First-principles data

1. ordered Cd₀.₂₅Zn₀.₇₅O (#156): HSE calculated least direct gap 1.70 eV, calculated band gap with spin-orbit coupling 1.70 eV; vs experiment: Cd0.25Zn0.75O (alloy, P63mc): band gap = 2.46 eV (film, near-band-edge luminescence)
2. CdCuGaS₃ (#8), Cd-site Sn: the study of a defect in HSE06 (with r2SCAN's lattice and size correction) defect's deepest level by HSE06, from the nearer band edge 0.52 eV
3. AsCa₃N (#62), neutral missing N atom, under nitrogen-rich conditions: r²SCAN formation energy 3.71 eV
4. CaN₆ (#70): r²SCAN bulk modulus 52 GPa; vs experiment: bulk modulus = 31 GPa
5. N₄OTi₅ (#71): r²SCAN bulk modulus 280 GPa
6. gamma-In₂S₃ (#164): r2SCAN+rVV10 volume 22.7 Å³ per atom; vs experiment: In2S3 (R-3c): volume = 21.83 Å³/atom (diffraction)
7. (103) As₂SrZn₂ surface (#62): r²SCAN surface energy 0.66 J/m²
8. Pd₂Se₃ (#63): r2SCAN+rVV10 exfoliation energy 19.49 meV/Å²
9. Ag₃₂LaY₃₁ (#229): r²SCAN density 6.88 g/cm³, energy above competing phases 0 meV/atom, cohesive energy 3.81 eV/atom, states at Fermi level 0.57 per eV per atom
10. Ba₂CaO₆Se (#225): HSE calculated band gap 4.26 eV
11. O₇Pb₄Rb₂ (#2): HSE calculated least direct gap 2.02 eV
12. AsGe₃P₂ (#12), scheme: MBD-FI, parts: layers: the tool for HSE06 with many-body dispersion exfoliation energy in HSE06 without a dispersion term -3.0 meV/Å²
13. C₁₆O₄₈SnTi₇ (#2): r2SCANh calculated band gap 3.30 eV
14. Sc39N34 (P-3m1), face: (1 0 15): r²SCAN mean surface energy of the equilibrium shape 1.90 J/m², flatness of the equilibrium shape 1.452, elongation of the equilibrium shape 1, formation energy of a 5 nm particle -1.816 eV per atom
15. CaO₄Y₂ (#62): r²SCAN volume 13.8 Å³ per atom
16. PbS₃ (#11): r2SCAN+rVV10 bulk modulus 20 GPa
17. Sc8ZrN6 (R-3): r²SCAN volume 14.2 Å³ per atom
18. Br₂Ho₂Si (#166): r2SCAN+D4 shear modulus 16 GPa, Young's modulus 39 GPa
19. (301) Bi₃S₆Sb surface (#11): r2SCAN+rVV10 surface energy 0.38 J/m²
20. pyrochlore Ge₂In₂O₇: DD-r2SCANH with spin-orbit coupling calculated band gap 4.08 eV; vs experiment: Ge2In2O7 (C2/m): band gap = 4.43 eV
21. LiRbSe (#129): TDDFT on the F centre (PBE0, in an embedded cluster) mean energy of the F centre's absorption band by TDDFT 2.33 eV, photon energy of the lowest part of the F centre's band by TDDFT 2.18 eV, splitting of the F centre's band by TDDFT 0.23 eV
22. (010) MgNiTb surface (#63), spin polarisation off: r²SCAN surface energy 0.83 J/m²
23. (112̄0) Co₃Ga₂Mn₃ surface (#160): RPBE adsorption energy of H by RPBE -0.72 eV, adsorption energy of OH by RPBE -0.70 eV, adsorption energy of H less that of OH by RPBE -0.01 eV
24. (011) Bi₃Nb₁₂O₃₆Re surface (#1): r²SCAN (remark: may be polar) surface energy 0.89 J/m²
25. Mg₂O₅W (#63): r2SCANh volume 11.9 Å³ per atom
26. AlCY (#63): r²SCAN formation energy -0.33 eV per atom
27. AgF₄₈Hf₈Zn₇ (#2): PBE0 calculated band gap 3.70 eV
28. (21̄0) As₁₂Be₈P₄Sn₇Ti surface (#1): r²SCAN (remark: may be polar) surface energy 0.88 J/m²
29. (111) L12 Fe₃Ga surface: r²SCAN adsorption energy of H by r2SCAN -1.00 eV, adsorption energy of S by r2SCAN -2.09 eV, adsorption energy of H less that of S by r2SCAN 1.10 eV
30. Cu₂KNbS₄ (#40): r2SCANh calculated least direct gap 2.67 eV, density 3.39 g/cm³, energy above competing phases -6 meV/atom
31. GeMgRu (#62): r2SCAN+rVV10 formation energy -0.32 eV per atom
32. AuCu3-type PrSn₃: r2SCAN+rVV10 bulk modulus 64 GPa